DFT results

CoF₄Ge (C2/c) by r²SCAN => maximum local spin moment 2.747 μ_B
GeNi₅Pb (P4/mmm) by GGA-PBEsol => elastic constant C33 238.8 GPa, elastic constant C44 73.54 GPa, Voigt-Reuss-Hill Poisson ratio ν_VRH 0.337, aggregate compressional wave velocity V_P 4.948 km s⁻¹, polycrystalline transverse sound velocity 2.454 km s⁻¹, Debye temperature Θ_D from the average sound velocity 348.2 K
Au₆BiNi (P4/mmm), in the Pd₆NiBi lattice by GGA-PBEsol => bulk modulus K 304 GPa
GeS₂Sc₂Te₂ (Pmm2) by PET-OMat-S (machine-learned potential) (remark: without LO-TO splitting) => top zone-centre optical mode 346 cm⁻¹
Ag2MgSnSTe3 (Cc) by r²SCAN => density 5.199 g cm⁻³, mean NN distance 2.605 Å, lattice parameter a 12.34 Å, cell length b 8.981 Å, c 8.919 Å, conventional unit cell angle β 90.82 °
InV₃ (P4/mmm) by HSE => elastic constant C13 107.0 GPa, elastic constant C33 230.1 GPa, elastic constant C44 71.54 GPa, Voigt-Reuss-Hill Poisson ratio ν_VRH 0.293, aggregate compressional wave velocity V_P 5.893 km s⁻¹, polycrystalline transverse sound velocity 3.186 km s⁻¹
Li2SnS2Se (Cmc21) by GGA-PBEsol => computed bandgap 2.04 eV
AtNZr (Pmmn) by HSE06+D3(BJ) => enthalpy of formation -1.64 eV per atom
CoGeRhTi (R3m), ε_biax = +0.8% in the (0001) plane by HSE => net magnetic moment μ 0.00 μ_B/atom
Bi₂Se₂Te (Pm) by evGW0@r2SCAN => computed smallest direct gap 0.762 eV; vs observed: Bi2Se2Te (alloy, R-3m): band gap 0.25 eV (ARPES at 10-80 K)
HfFe4Pt (F-43m), spins tetrahedral by GGA-PBEsol => mean NN distance 2.517 Å
Bi₂S₇Sr₂ (Imma) by r²SCAN => atomic volume 26.5 Å3/atom